Calculated properties

| Compound | Symmetry | System | lab value | Method | Remark | Result |
|---|---|---|---|---|---|---|
| Ag₂ScMgF₇ | Imm2, #44 | - | - | DFT-HSE06 | - | unit-cell edge length a 7.457 angstrom; b 10.58 angstrom; lattice constant c 7.895 angstrom |
| Ge₂SbTe₄ | P1̄, #2 | Te-site I (I_Te) (5-fold site), 1 in 20 | - | DFT-PBEsol | - | unit-cell edge length a 4.068 angstrom; b 7.143 angstrom; lattice constant c 8.285 angstrom; average distance from the impurity site to the 5 nearest atoms 3.207 angstrom; volume change per atom 1.717 % |
| Cs2RbInI4 | P2/m | Te substituting for I (next to 3 Cs, 1 In and 2 Rb), 1 in 16 | - | DFT-HSE06 | - | unit-cell edge length a 9.290 angstrom; b 5.376 angstrom; lattice constant c 9.185 angstrom; average distance from the impurity site to the 6 nearest atoms 3.657 angstrom; volume change per atom 1.321 % |
| SnCs₂Cl₃Br | I4mm, #107 | Sn-site Ga (Ga_Sn), 1 in 5 | - | DFT-r2SCAN | - | unit-cell edge length a 5.456 angstrom; lattice constant c 17.80 angstrom; average distance from the impurity site to the 6 nearest atoms 2.646 angstrom; volume change per atom -3.371 % |
| MnSe | P6₃/mmc, #194 | - | MnSe (α, NaCl type, Fm-3m): density = 5.47 g/cm³ (X-ray lattice constant) | DFT-PBEsol | not the ground state | unit-cell edge length a 3.759 angstrom; lattice constant c 5.656 angstrom; mass per unit volume 6.427 g/cc; mean distance to the closest neighbouring atom 2.590 angstrom; minimum interatomic distance 2.590 angstrom |
| pyrite-type PdN₂ | Pa3̄, #205 | Pd-site Y (Y_Pd), 25% Y | - | DFT-r2SCAN | doubtful | unit-cell edge length a 5.105 angstrom; average distance from the impurity site to the 6 nearest atoms 2.356 angstrom; volume change per atom 4.233 % |
| LuIrAl | P-62m | Sn substituting for Al, 16.7% Sn | - | DFT-r2SCAN | - | unit-cell edge length a 6.911 angstrom; lattice constant c 4.042 angstrom; average distance from the impurity site to the 12 nearest atoms 3.005 angstrom; volume change per atom 2.094 % |
| HfV3Ga2N2 | P3m1 | - | - | DFT-r2SCAN | - | unit-cell edge length a 2.995 angstrom; lattice constant c 12.91 angstrom |
| Zn₂IrMg | I4̄m2, #119 | Mg-site Au (Au_Mg), 1 in 9 | - | DFT-r2SCAN | - | unit-cell edge length a 3.768 angstrom; lattice constant c 8.156 angstrom; average distance from the impurity site to the 12 nearest atoms 2.755 angstrom; volume change per atom 0.326 % |
| Zr₂MgN₃ | Pnma, #62 | Mg-site Co (Co_Mg), 1 in 8 | - | DFT-r2SCAN | - | unit-cell edge length a 6.398 angstrom; b 4.529 angstrom; lattice constant c 9.566 angstrom; average distance from the impurity site to the 6 nearest atoms 2.320 angstrom; volume change per atom -0.202 % |
| geikielite (TiMgO₃) | - | Ti-site In (In_Ti), 1 in 8 | - | DFT-r2SCAN | - | unit-cell edge length a 5.090 angstrom; lattice constant c 13.94 angstrom; average distance from the impurity site to the 6 nearest atoms 2.144 angstrom; volume change per atom 1.916 % |
| ScYCS | R3m, #160 | Y-site Zr (Zr_Y), 1 in 13 | - | DFT-r2SCAN | - | unit-cell edge length a 3.581 angstrom; lattice constant c 18.34 angstrom; average distance from the impurity site to the 6 nearest atoms 2.542 angstrom; volume change per atom -0.883 % |
| Ga₂MoTi₂ | P4/mbm, #127 | Ga-site Ge (Ge_Ga), 1 in 12 | - | DFT-r2SCAN | - | unit-cell edge length a 6.762 angstrom; lattice constant c 3.418 angstrom; average distance from the impurity site to the 9 nearest atoms 2.615 angstrom; volume change per atom -0.161 % |
| HfZrI4Cl2 | C2 | - | - | r2SCAN+D3(BJ) | - | unit-cell edge length a 7.282 angstrom; b 12.39 angstrom; lattice constant c 6.286 angstrom; mass per unit volume 4.965 g/cc; mean distance to the closest neighbouring atom 2.705 angstrom; lattice angle β of the conventional cell 90.27 deg |
| L21 SnPd₂Hf | - | - | a = 6.527 Å (cubic MnCu2Al-type full Heusler, 300 K, powder XRD) | DFT-r2SCAN | - | unit-cell edge length a 6.560 angstrom; mass per unit volume 12.00 g/cc; mean distance to the closest neighbouring atom 2.840 angstrom; average bond length from Pd to its 8 closest atoms 2.840 angstrom |
| BiNi | Cmcm, #63 | Ni-site Fe (Fe_Ni), 1 in 12 | - | DFT-r2SCAN | - | unit-cell edge length a 3.740 angstrom; b 10.07 angstrom; lattice constant c 4.013 angstrom; average distance from the impurity site to the 9 nearest atoms 2.791 angstrom; volume change per atom 1.156 % |
| ZnCu₄La₂Si₃ | C222, #21 | Si-site As (As_Si) (4-fold site), 1 in 9 | - | DFT-r2SCAN | - | unit-cell edge length a 5.896 angstrom; b 5.905 angstrom; lattice constant c 9.956 angstrom; average distance from the impurity site to the 4 nearest atoms 2.517 angstrom; volume change per atom 0.515 % |
| Zn₆AgTi | P4/mmm, #123 | Ti-site Zr (Zr_Ti), 1 in 4 | - | DFT-r2SCAN | - | unit-cell edge length a 4.100 angstrom; lattice constant c 7.104 angstrom; average distance from the impurity site to the 12 nearest atoms 2.826 angstrom; volume change per atom 1.533 % |
| BiZn₂SbO₆ | R3̄, #148 | - | - | DFT-r2SCAN | - | unit-cell edge length a 5.324 angstrom; lattice constant c 16.03 angstrom |
| ScPdP | P31m | - | - | DFT-r2SCAN | - | unit-cell edge length a 6.602 angstrom; lattice constant c 3.776 angstrom |
| Cd₄BeTe₅ | I4̄, #82 | - | - | DFT-r2SCAN | - | unit-cell edge length a 10.04 angstrom; lattice constant c 6.390 angstrom |
| Ti₃RhCu₂ | P4/mmm, #123 | - | - | DFT-r2SCAN | - | unit-cell edge length a 3.088 angstrom; lattice constant c 9.124 angstrom; mass per unit volume 7.133 g/cc; mean distance to the closest neighbouring atom 2.639 angstrom; average bond length from Ti to its 14 closest atoms 2.837 angstrom |
| ordered Hf₀.₄Zr₀.₂Ti₀.₄S₂ | P3m1, #156 | Ti-site In (In_Ti) (site 1 of 2), 1 in 6 | - | r2SCAN+rVV10 | - | unit-cell edge length a 3.586 angstrom; lattice constant c 28.77 angstrom; average distance from the impurity site to the 6 nearest atoms 2.616 angstrom; volume change per atom 0.436 % |
| CrTl₂AgCl₆ | C2/m, #12 | Tl-site Cd (Cd_Tl), 1 in 8 | - | DFT-r2SCAN | - | unit-cell edge length a 12.10 angstrom; b 7.106 angstrom; lattice constant c 7.105 angstrom; average distance from the impurity site to the 5 nearest atoms 2.673 angstrom; volume change per atom -0.779 % |
| MgIn2Ga9 | P4/mmm | Ge substituting for In, 1 in 8 | - | DFT-PBEsol | - | unit-cell edge length a 4.074 angstrom; lattice constant c 13.75 angstrom; average distance from the impurity site to the 12 nearest atoms 2.994 angstrom; volume change per atom -0.495 % |
| MoCs₂Br₆ | Fm3̄m, #225 | Mo-site In (In_Mo), 1 in 4 | - | DFT-r2SCAN | - | unit-cell edge length a 10.86 angstrom; average distance from the impurity site to the 6 nearest atoms 2.705 angstrom; volume change per atom 1.262 % |
| CrV₂B₆ | P6/mmm, #191 | - | - | DFT-PBEsol | - | unit-cell edge length a 5.138 angstrom; lattice constant c 2.988 angstrom; mass per unit volume 5.317 g/cc; mean distance to the closest neighbouring atom 1.895 angstrom; minimum interatomic distance 1.707 angstrom |
| In4AlP4As | Imm2 | Cd substituting for In (site 3 of 4), 1 in 12 | - | DFT-r2SCAN | - | unit-cell edge length a 4.103 angstrom; b 4.146 angstrom; lattice constant c 29.50 angstrom; average distance from the impurity site to the 4 nearest atoms 2.557 angstrom; volume change per atom -0.120 % |
| ordered W₀.₅Mo₀.₅S₁.₅Te₀.₅ | Cm, #8 | - | - | r2SCAN+D3(BJ) | - | unit-cell edge length a 13.16 angstrom; b 3.256 angstrom; lattice constant c 5.616 angstrom; mass per unit volume 7.010 g/cc; mean distance to the closest neighbouring atom 2.452 angstrom; lattice angle β of the conventional cell 97.45 deg |
| Sc₄S₃ | Cmmm, #65 | - | - | DFT-r2SCAN | - | unit-cell edge length a 7.229 angstrom; b 10.20 angstrom; lattice constant c 3.637 angstrom |
| VTi₆Sb₂ | P6̄2m, #189 | - | - | DFT-r2SCAN | - | unit-cell edge length a 7.283 angstrom; lattice constant c 3.510 angstrom |
| SrCaIr2Si2 | P4mm | - | - | DFT-r2SCAN | - | unit-cell edge length a 4.096 angstrom; lattice constant c 7.886 angstrom |